Within N12, In4Te2SeS (R3m) is found to have a calculated energy band gap of 0.36 eV. Within SCAN+rVV10, L12 Mn3Ge (+2.4% [001] uniaxial strain, lateral dimensions fixed) is found to have a near-Fermi-level density of states (DOS, window half-width ≈ 0.2 eV) of 0.697 states/eV per atom, a Fermi-surface average of v_F of 2.290 10⁵ m/s, a near-E_F spin polarization of -28.72 %, a highest spin moment of any atom of 3.104 μ_B, a strain energy E_s of 5.986 meV per atom and a uniaxial tensile stress (negative in compression) of 3.269 GPa. In the lab, unstrained Mn3Ge (Pm-3m) shows an ordered moment of 0.87 μB (powder, for Mn, saturation magnetisation per Mn).